DFT results

When CdSe (F-43m) (on the lattice of CdS) is calculated with PBEsol+D3(BJ), the theoretical bandgap energy is 0.77 eV. Experiment gives unstrained CdSe (sphalerite, F-43m) a band gap of 1.7 eV (300 K, direct). When NbWSi4 (P21/m) is calculated with PBE, the mean density of states in a window of roughly ±0.4 eV centred on EF is 0.254 states/eV per atom. When Mo₄N₅Y (No. 123) (+3% uniaxial strain parallel to [001]) is calculated with PET-OMAD-S (machine-learned potential), the volume is 17.7 Å³/atom. We ran LDA on TlPbBr3 (Pm-3m) (remark: doubtful: it includes the strain energy of another functional's geometry) and found that its enthalpy of formation is -0.90 eV per atom. We ran vdW-DF-C09 on 21R-SiC (R3m) (+0.8% biaxial strain in the (0001) plane) and found that its directionally averaged hole effective mass (harmonic mean) is 0.620 m0. Measurements on unstrained SiC (alpha, wurtzite, P63mc) find a hole mass of 1 m_e (300 K). When GaAl5N4As2 (P3m1) is calculated with PBE, the enthalpy of formation is -0.58 eV per atom. When PbAl2TiO6 (P4/mmm) is calculated with PBEsol (remark: doubtful), the effective mass of electrons is 1.10 m0. When Pb₃S₂Se (No. 164) is calculated with r2SCAN, the bulk modulus K is 56 GPa. We ran PBE on La₂O₆PbSn (No. 148) (+1.2% uniaxial strain parallel to [11-20]) and found that its mean transverse strain ε_trans is -0.389 %. When diamond cubic elemental silicon (No. 227) is calculated with PBE, the theoretical bandgap energy is 0.65 eV. When Si (Fd-3m) is measured, the band gap is 1.11 eV (cubic). When SnSeN2S (I-4m2) (+1% uniaxial strain along [110]) is calculated with WC, the volume is 16.2 Å³/atom. We ran PBEsol on CGe₄Si₅ (No. 160) (biaxially strained by +1% in the (0001) plane) and found that its mean density of states in a window of roughly ±0.2 eV centred on EF is 0.084 states/eV per atom, its ΔE vs. the undeformed cell is 2.170 meV/atom and its average in-plane stress (tensile positive) is 1.870 GPa. We ran PBE on CRh₃Y (No. 221) (remark: without LO-TO splitting) and found that its ω_max(Γ) is 327 1/cm. We ran PBE0@PBE on thiogallate-type cadmium aluminum sulfide (biaxially strained by +2.4% in the (110) plane) and found that its theoretical Eg^dir is 4.443 eV. In experiments on unstrained CdAl2S4 (tetragonal, I-4), the band gap is 4.2 eV (approximate). We ran PBEsol on SiTa (No. 194) (at 4.5 GPa) and found that its mean density of states in a window of roughly ±0.2 eV centred on EF is 0.791 states/eV per atom. We ran rSCAN on Hf₂HgN₂ (No. 99) (remark: doubtful: it includes the strain energy of another functional's geometry) and found that its enthalpy of formation is -0.95 eV per atom. We ran SevenNet-0 (machine-learned potential) on Ta2O5 (Pmmn) and found that its volume is 14.2 Å³/atom. When Ta2O5 (Pmmm) is measured, the volume is 12.73 Å³/atom (diffraction). We ran revPBE on half-Heusler BiLuPt and found that its mean density of states in a window of roughly ±0.2 eV centred on EF is 0.086 states/eV per atom. When Al₅Co₂Cu (No. 6) is calculated with rSCAN, the mean density of states in a window of roughly ±0.2 eV centred on EF is 0.330 states/eV per atom. When CN₄Nb₅ (No. 166) (at 10 GPa) is calculated with LDA, the theoretical bandgap energy is 0.00 eV. When Cl₃I₃Ti₂ (No. 6) (+2.25% uniaxial strain parallel to [010]) is calculated with vdW-DF-cx, the magnetic moment per atom is 0.00 μ_B/atom. When Mn6CuAlC2 (P4/mmm) is calculated with PBEsol, the C13 is 89.50 GPa, the C33 is 404.2 GPa, the C44 is 83.70 GPa and the highest spin magnetic moment among all atomic sites is 2.238 Bohr magnetons. We ran PET-MAD-S 1.6 (machine-learned potential) on CsCl-type MgPd and found that its volume is 15.7 Å³/atom. Experiment gives MgPd (Pm-3m) a volume of 15.19 Å³/atom (diffraction). When tausonite (strontium titanium oxide) (+0.5% uniaxial strain parallel to [001]) is calculated with PET-OMat-S (machine-learned potential), the volume is 12.3 Å³/atom. As measured, unstrained SrTiO3 (Pm-3m) has a volume of 11.91 Å³/atom (diffraction).